Calculated properties

formula & symmetry & method & remark & result & expt. \\
\hline
BaHfSb2O8 & P-3m1, trigonal & PBEsol & - & formation energy -2.12 eV/atom & - \\
ordered K0.5Na0.5Mg0.25Zn0.75P & Fmm2, orthorhombic & PBEsol & - & volume per atom 21.1 Å3/atom & - \\
sodium hydrogen selenide (NaHSe) & P2_1/m, monoclinic & PBEsol & without LO-TO splitting & highest phonon wavenumber at q = 0 (without LO–TO splitting) 2209 cm-1 & - \\
ε1-Cu3Ge & Pmmn & PBEsol+D3(BJ) & - & N(E) within ~0.2 eV of EF 0.276 states/eV per atom & - \\
ordered AlP0.5As0.25Sb0.25 & P-42m, tetragonal & LDA & - & volume per atom 22.5 Å3/atom & - \\
Ti2Ta4N3 & Cm, monoclinic & PET-OMAD-S (machine-learned potential) & - & volume per atom 12.7 Å3/atom & - \\
hexagonal-diamond germanium & - & Tersoff (force field) & - & volume per atom 22.6 Å3/atom & Ge (Fd-3m): volume = 22.63 Å³/atom (298 K, diffraction) \\
SrLaAg2Sb2 & P-3m1, trigonal & PBEsol & - & lowest zone-center optical phonon frequency (negative if imaginary) 54.54 cm-1; basal-plane ρe-ph at 300 K 46.18 uOhm cm; phonon resistivity ρph parallel to c at T = 300 K 172.3 uOhm cm; EPC constant λ 0.344; electron mean free path at 300 K 5.138 nm & - \\
Ba2PtCuSb2 & P-6m2, hexagonal & HSE06 & - & volume per atom 29.7 Å3/atom & - \\
RuCuGaAl & F-43m, cubic & PBEsol & - & volume per atom 13.1 Å3/atom & - \\
GeSi5C5Sn & P3m1 & r2SCAN & - & N(E) within ~0.4 eV of EF 0.102 states/eV per atom & - \\
LuSnSbTe4 & R3m, rhombohedral & optPBE-vdW & - & hole effective mass mh* harmonically averaged over directions 0.627 m₀ & - \\